rSCAN predicts that W2S3Se (#156) (+1% biaxial strain in the (0001) plane) has a theoretical energy band gap of 0.82 eV.
PBE predicts that Rb2TlScCl6 (Fm-3m) has a theoretical energy band gap of 3.44 eV.
HSE06@PBE gives LiBeAs (#194) a theoretical energy band gap of 2.03 eV.
HSE06@PBE predicts that rutile germania (#136) (+1.6% biaxial strain in the (001) plane) has a theoretical energy band gap of 3.72 eV. As measured, unstrained GeO2 (rutile, P42/mnm) has a band gap of 4.68 eV (10 K, optical absorption).
HSE06 gives Ba2SrTi3O9 (#99) (+1.6% biaxial strain in the (001) plane) a theoretical energy band gap of 3.21 eV.
PBE gives MnNi3 (P4/mmm) (-0.8% uniaxial strain along [001]) a theoretical energy band gap of 0.00 eV. When unstrained MnNi3 (ordered fcc, Pm-3m) is measured, the band gap is 0 eV (metallic, no gap).
RPBE predicts that an isolated sheet of copper iodide (CuI) (+1.5% uniaxial strain in its plane, at right angles to a shortest lattice vector) has a theoretical energy band gap of 2.28 eV.
PBE0@PBE gives SiGe (#194) (+2.4% uniaxial strain along [11-20]) a theoretical energy band gap of 1.42 eV. Experiment gives Si0.5Ge0.5 (alloy, amorphous) an optical gap of 1.45 eV (film, hydrogenated a-Si,Ge:H, about 50 at.% Ge, glow discharge, Tauc plot).
HSE06@PBE gives aluminum antimonate (AlSbO4) (#152) a theoretical energy band gap of 4.44 eV.
HSE06@PBE predicts that Al3As2Sb (Imm2) (-1% biaxial strain in the (001) plane) has a theoretical energy band gap of 1.60 eV.
PBE+D3(BJ) predicts that TiPS3 (#148) (+2% biaxial strain in the (0001) plane) has a theoretical energy band gap of 0.00 eV.
HSE06@PBE gives CaMg2Sb2 (#164) a theoretical energy band gap of 1.33 eV.
PBE predicts that Ga4AlAsPSb3 (#1) (P1 order with 80% unlike pairs) has a theoretical energy band gap of 0.20 eV.
GW (G₀W₀@PBE) gives CuAu-ordered GaAlN2 (#115) (+3% biaxial strain in the (110) plane, other dimensions held) a theoretical energy band gap of 3.44 eV.
PW91 predicts that α-lithia (+1.6% biaxial strain in the (111) plane) has a theoretical energy band gap of 5.18 eV. Experiment gives unstrained Li2O (Fm-3m) a band gap of 8.0 eV.
MS2 predicts that Hf5CN4 (#166) (-3.6% biaxial strain in the (0001) plane) has a theoretical energy band gap of 0.00 eV.
PBEsol predicts that Ge15Si (#6) (-4.5% uniaxial strain along [010], other dimensions held) has a theoretical energy band gap of 0.00 eV.
LDA (VWN) gives CrN (I4/mmm) a theoretical energy band gap of 0.00 eV.
vdW-DF predicts that In2Ga2SSe3 (#156) has a theoretical energy band gap of 0.37 eV.
HSE06@PBE predicts that Ga7AlN8 (#8) (-0.5% uniaxial strain along [010]) has a theoretical energy band gap of 3.21 eV.
LDA predicts that Sn4Se5S3 (#8) (-1% biaxial strain in the (010) plane) has a theoretical energy band gap of 0.32 eV.
HSE06@PBE gives Hf2GeSiO8 (#6) a theoretical energy band gap of 4.47 eV.
PBEsol gives cubic perovskite barium bismuthate (started as R32) a theoretical energy band gap of 0.00 eV.
r2SCAN predicts that FePdCo2 (#139) (-1.2% biaxial strain in the (001) plane) has a theoretical energy band gap of 0.00 eV.